Simulation summary

Crystal  Space group  System  Functional  Remark  Result  lab value
trigonal Sn₂Pb₃Si₃  P3m1, No. 156  -  LDA  -  average DOS within approximately ±0.2 eV of the Fermi level 0.148 states/eV per atom  -
trigonal MgZn₂S₂Se  P3m1, No. 156  +1.5% biaxial strain in the (0001) plane  revPBE  -  cell volume per atom 23.3 A^3/atom  -
CoPdGe2  P21  -  LDA  -  computed energy gap 0.00 eV  -
rhombohedral TaNb₅N₆  R32, No. 155  at 3 GPa  PBE  -  cell volume per atom 10.8 A^3/atom  -
trigonal GaAl₂As₃  P3m1, No. 156  +1% biaxial strain in the (0001) plane  GLLB-SC  -  computed energy gap 1.67 eV  -
Na2NiCl4  I41/amd  spins alternating (001) planes  HSE06  -  computed energy gap 0.00 eV  -
ScAl3N4  Cm  -  r²SCAN  -  calculated density 3.334 g/cm3; average distance from each atom to its closest neighbor 1.914 Å; a-axis lattice constant 10.05 Å; unit-cell edge length b 6.452 Å; cell length c 7.515 Å; lattice angle β of the conventional cell 131.9 °  -
rock-salt PbTe  Fm3̄m, No. 225  -  r²SCAN  -  calculated density 7.964 g/cm3; average distance from each atom to its closest neighbor 3.268 Å; a-axis lattice constant 6.536 Å; mean Te-site bond distance (CN = 6) 3.268 Å  density 8242 kg/m³, or 8.242 g/cm³ (cubic, 300 K), a = 6.43 Å (rock salt, 15 K, synchrotron powder XRD)
cubic CsRbTiCl₆  F4̄3m, No. 216  -  LDA  without LO-TO splitting  highest phonon wavenumber at q = 0 (without LO–TO splitting) 341 cm⁻¹  -
SrHfO3  Cmcm  -  PBE  -  ΔE (vs. I4/mcm phase) -1.62 meV/atom  -
BiInSe₃  -  isolated sheet, -0.8% biaxial strain in its plane  HSE06@PBE  doubtful  ionization energy 6.55 eV  -
trigonal ordered Ge₀.₂₅Si₀.₇₅  P3m1, No. 156  -2% biaxial strain in the (10-10) plane  PET-OMat-S (machine-learned potential)  -  cell volume per atom 20.5 A^3/atom  -
ordered W₀.₅Mo₀.₅S₂  -  isolated sheet, +3.2% uniaxial strain along a shortest lattice vector  Stillinger-Weber (force field)  -  lowest optical phonon frequency at Γ (imaginary shown as negative) 141.7 cm⁻¹  -
TaP  P63/mmc  -  r2SCAN+rVV10  -  cell volume per atom 15.6 A^3/atom  -
TaNbN2  P-6m2  -1.2% biaxial strain in the (0001) plane  r²SCAN  -  average DOS within approximately ±0.2 eV of the Fermi level 0.044 states/eV per atom  -
Ni₃Pb₂Se₂ shandite  -  -0.75% biaxial strain in the (10-10) plane  PBE  -  cell volume per atom 19.8 A^3/atom  unstrained Ni3Pb2Se2 (R-3m): volume 18.59 Å³/atom (diffraction)
tetragonal SrPbTi₂O₆  P4/mmm, No. 123  -2% biaxial strain in the (001) plane  r²SCAN  -  hole conductivity effective mass (directional harmonic mean) 0.771 m0; strain energy per atom 11.87 meV/atom; ⟨σ_∥⟩ (tension positive) -8.211 GPa  -
WMoS2Te2  P3m1  -  PBE+D3(BJ)  without LO-TO splitting  highest phonon wavenumber at q = 0 (without LO–TO splitting) 414 cm⁻¹  -
tetragonal AgIn₃  P4/mmm, No. 123  -  PBE  -  ρ_0 × λ (∥ c) 12.07 10⁻¹⁶ Ω m²  -
ZnSnO3  R3m  -  SevenNet-l3i5+D3(BJ) (machine-learned potential)  -  cell volume per atom 12.1 A^3/atom  -
tetragonal KSrZrNbO₆  P4/nmm, No. 129  +1.5% biaxial strain in the (001) plane  r²SCAN  -  perpendicular strain ε_⊥ along the (001) normal -0.630 %  -
trigonal CrWN₂  P3̄m1, No. 164  -2% uniaxial strain along [0001]  PBEsol  doubtful  a-axis lattice constant 2.788 Å; cell length c 5.281 Å; calculated density 12.33 g/cm3; average distance from each atom to its closest neighbor 2.053 Å; smallest first-neighbour distance of tungsten 2.143 Å; maximum first-shell bond length around tungsten 2.143 Å  -
zinc-blende ZnSe  -  +0.5% biaxial strain in the (001) plane  GW (G0W0 from PBEsol)  -  computed energy gap 2.01 eV  unstrained ZnSe (F-43m): band gap 2.7 eV (bulk)
tetragonal TiWRuAl₂  I4mm, No. 107  -  MACE-MPA-0 (machine-learned potential)  -  cell volume per atom 15.0 A^3/atom  -